{"compound": "Mn2RhSe4", "space_group": "C2/m", "system": "spins 120° spiral", "method": "HSE06", "net magnetic moment [μB/atom]": 0.00}
{"compound": "delta-TaN", "space_group": "Fm-3m", "method": "PBEsol", "volume [Å³/atom]": 10.5, "experimental value": "TaN (P6/mmm): volume = 11.28 Å³/atom (diffraction)"}